{"compound": "cubic Ga3BP4", "space_group": "P-43m, cubic", "method": "PBE", "theoretical Vickers hardness (Hv, empirical model) [GPa]": 9.139, "isotropic aggregate VP [km s⁻¹]": 6.731, "polycrystalline transverse sound velocity [km s⁻¹]": 3.970, "θD from the mean sound velocity [K]": 494.4}
{"compound": "trigonal Al6P5N", "space_group": "P31m, trigonal", "method": "PBEsol", "theoretical Vickers hardness (Hv, empirical model) [GPa]": 7.449, "isotropic aggregate VP [km s⁻¹]": 8.108, "polycrystalline transverse sound velocity [km s⁻¹]": 4.442, "θD from the mean sound velocity [K]": 559.5}
{"compound": "cubic ordered InP0.75Sb0.25", "space_group": "P-43m, cubic", "method": "LDA", "theoretical Vickers hardness (Hv, empirical model) [GPa]": 4.403, "isotropic aggregate VP [km s⁻¹]": 4.409, "polycrystalline transverse sound velocity [km s⁻¹]": 2.360, "θD from the mean sound velocity [K]": 262.5}
{"compound": "In3BSb4", "space_group": "P-43m", "method": "PET-OMAD-S (machine-learned potential)", "theoretical Vickers hardness (Hv, empirical model) [GPa]": 3.434, "isotropic aggregate VP [km s⁻¹]": 3.724, "polycrystalline transverse sound velocity [km s⁻¹]": 1.961, "θD from the mean sound velocity [K]": 211.1}
{"compound": "cubic ordered AlAs0.25P0.75", "space_group": "P-43m, cubic", "method": "PBEsol", "theoretical Vickers hardness (Hv, empirical model) [GPa]": 6.662, "isotropic aggregate VP [km s⁻¹]": 7.224, "polycrystalline transverse sound velocity [km s⁻¹]": 4.028, "θD from the mean sound velocity [K]": 483.6}
{"compound": "trigonal Al3N2P", "space_group": "P3m1, trigonal", "method": "r²SCAN", "theoretical Vickers hardness (Hv, empirical model) [GPa]": 11.18, "isotropic aggregate VP [km s⁻¹]": 9.010, "polycrystalline transverse sound velocity [km s⁻¹]": 5.037, "θD from the mean sound velocity [K]": 705.1}
{"compound": "monoclinic B4PN3", "space_group": "Cm, monoclinic", "method": "PBEsol", "theoretical Vickers hardness (Hv, empirical model) [GPa]": 38.70, "isotropic aggregate VP [km s⁻¹]": 13.74, "polycrystalline transverse sound velocity [km s⁻¹]": 8.787, "θD from the mean sound velocity [K]": 1484}
{"compound": "cubic ordered In0.75Ga0.25Sb", "space_group": "P-43m, cubic", "method": "PBEsol", "theoretical Vickers hardness (Hv, empirical model) [GPa]": 3.370, "isotropic aggregate VP [km s⁻¹]": 3.632, "polycrystalline transverse sound velocity [km s⁻¹]": 1.986, "θD from the mean sound velocity [K]": 205.4}
{"compound": "BN", "space_group": "F-43m", "experiment": "Knoop hardness 5000 kgf/mm² (cubic, approximate), longitudinal speed of sound 16000 m/s (zinc blende, orientational average, inelastic X-ray scattering), transverse speed of sound 11200 m/s (zinc blende, orientational average, inelastic X-ray scattering), Debye temperature 1730 K (cubic, zinc blende)", "method": "GFN1-xTB (tight binding)", "theoretical Vickers hardness (Hv, empirical model) [GPa]": 54.27, "isotropic aggregate VP [km s⁻¹]": 15.76, "polycrystalline transverse sound velocity [km s⁻¹]": 10.13, "θD from the mean sound velocity [K]": 1835}
{"compound": "cubic ordered In0.25Al0.75As", "space_group": "P-43m, cubic", "method": "PET-OMAD-S (machine-learned potential)", "theoretical Vickers hardness (Hv, empirical model) [GPa]": 4.807, "isotropic aggregate VP [km s⁻¹]": 4.976, "polycrystalline transverse sound velocity [km s⁻¹]": 2.732, "θD from the mean sound velocity [K]": 313.9}
{"compound": "AlSb", "space_group": "F-43m", "experiment": "Knoop hardness 413 kgf/mm² (zincblende, 300 K), longitudinal speed of sound 4.85 km/s (298 K), transverse speed of sound 2.84 km/s, Debye temperature 292 K (referred to 0 K)", "method": "PET-OMAD-S (machine-learned potential)", "theoretical Vickers hardness (Hv, empirical model) [GPa]": 4.440, "isotropic aggregate VP [km s⁻¹]": 4.523, "polycrystalline transverse sound velocity [km s⁻¹]": 2.635, "θD from the mean sound velocity [K]": 282.7}
{"compound": "zinc-blende gallium antimonide", "experiment": "Knoop hardness 4.41 GPa, longitudinal speed of sound 4.3 km/s, transverse speed of sound 2.52 km/s, Debye temperature 265 K", "method": "PBEsol", "theoretical Vickers hardness (Hv, empirical model) [GPa]": 4.649, "isotropic aggregate VP [km s⁻¹]": 4.080, "polycrystalline transverse sound velocity [km s⁻¹]": 2.351, "θD from the mean sound velocity [K]": 254.3}
{"compound": "ZB indium arsenide", "experiment": "Knoop hardness 384 kgf/mm², or 3.77 GPa (sphalerite), longitudinal speed of sound 4.2 km/s, transverse speed of sound 2.35 km/s, Debye temperature 249 K (sphalerite)", "method": "PBEsol", "theoretical Vickers hardness (Hv, empirical model) [GPa]": 4.004, "isotropic aggregate VP [km s⁻¹]": 4.046, "polycrystalline transverse sound velocity [km s⁻¹]": 2.179, "θD from the mean sound velocity [K]": 237.9}
{"compound": "α-Sn", "space_group": "Fd-3m", "experiment": "Debye temperature 210 K (gray); Sn (I41/amd): longitudinal speed of sound 3380 m/s (293 K), transverse speed of sound 1600 m/s, or 1.6 km/s (polycrystal); Sn (phase not stated): Knoop hardness 7.1 kgf/mm² (polycrystal, 100 g load)", "method": "PBEsol", "theoretical Vickers hardness (Hv, empirical model) [GPa]": 3.331, "isotropic aggregate VP [km s⁻¹]": 3.555, "polycrystalline transverse sound velocity [km s⁻¹]": 1.977, "θD from the mean sound velocity [K]": 200.5}
{"compound": "Al4SbAs3", "space_group": "P-43m", "method": "LDA", "theoretical Vickers hardness (Hv, empirical model) [GPa]": 5.965, "isotropic aggregate VP [km s⁻¹]": 5.531, "polycrystalline transverse sound velocity [km s⁻¹]": 3.155, "θD from the mean sound velocity [K]": 363.1}